Calculated properties

Measurements on FLi (Fm-3m) find a shear modulus of 48 GPa (cubic, polycrystal, 293 K), a Young's modulus of 91 GPa, a Poisson's ratio of 0.214, a C11 of 113.7 GPa (single crystal) and a C12 of 47.7 GPa (single crystal, 298 K, adiabatic). Calculations on FLi [Fm-3m, #225] with vdW-DF3-opt2 yield a polycrystalline shear modulus G of 53.8 GPa, a tensile modulus (isotropic) of 130 GPa, an isotropic Poisson ratio ν of 0.204, a c11 of 129 GPa, a c12 of 45.1 GPa and a c13 of 45.1 GPa.

With r2SCAN+rVV10, we obtain for rock-salt LaTe an atomisation energy per atom of 5.21 eV/atom.